We ran r2SCAN+rVV10 on LaSbAs2 [No. 8] and found that its volume is 26.3 Å³/atom. When ordered ScGa0.5Al0.5 [No. 123] is calculated with r2SCAN, the volume is 18.9 Å³/atom. Measurements on Rb5SiAs3 (Pnma) find a volume of 34.55 Å³/atom (diffraction). When Rb5SiAs3 [Pnma] is calculated with r2SCAN+rVV10, the volume is 33.8 Å³/atom. We ran r2SCAN on La3RhCu [No. 14] and found that its volume is 28.0 Å³/atom.